InGaS3 (010) (Cm), 5.8 Å film by PBEsol => electron affinity (EA) 4.35 eV
alpha-plumbous fluoride by PBEsol => cell volume per atom 15.7 Å3/atom [expt.: volume 15.91 Å³/atom (diffraction)]
Cu2PBr (R3m) by PET-MAD-S 1.6 (machine-learned potential) => elastic modulus C44 19.15 GPa, ν (Hill average) 0.386, speed of sound (longitudinal, polycrystalline) 3.953 km/s, vt (polycrystal) 1.704 km/s, Debye temperature from elastic constants 212.9 K
Zn6Se3Te2S (P1) by MACE-MPA-0 (machine-learned potential) => isotropic shear modulus μ (Hill approximation) 27.25 GPa, VRH-averaged elastic modulus E 70.97 GPa, ω_max(Γ) of the simulation cell 247.1 cm-1, ΔH_mix relative to Zn2SeTe (P2) and Zn2SeS (P2) 11.79 meV/atom, ν (Hill average) 0.302, speed of sound (longitudinal, polycrystalline) 4.144 km/s
WTe2 (Pmn21), sheet, 1 layer by r2SCAN => average DOS within approximately ±0.2 eV of the Fermi level 0.132 states/eV per atom
Ti4Ni4SiGe3 (Pm) by SevenNet-l3i5 (machine-learned potential) => isotropic shear modulus μ (Hill approximation) 57.56 GPa, VRH-averaged elastic modulus E 154.1 GPa, ω_max(Γ) of the simulation cell 364.6 cm-1, ΔH_mix relative to TiNiGe (Pnma) and TiNiSi (Pnma) 3.688 meV/atom, ν (Hill average) 0.338, speed of sound (longitudinal, polycrystalline) 5.914 km/s
PbO-type ferrous telluride, free-standing 2D crystal, 3 layers by LDA => average DOS within approximately ±0.2 eV of the Fermi level 0.838 states/eV per atom, spin polarization around the Fermi energy -5.61 %, largest on-site spin moment 1.920 Bohr magnetons
NaAlGe (100) (P4/nmm), 10.5 Å film by RPBE => average DOS within approximately ±0.2 eV of the Fermi level 0.182 states/eV per atom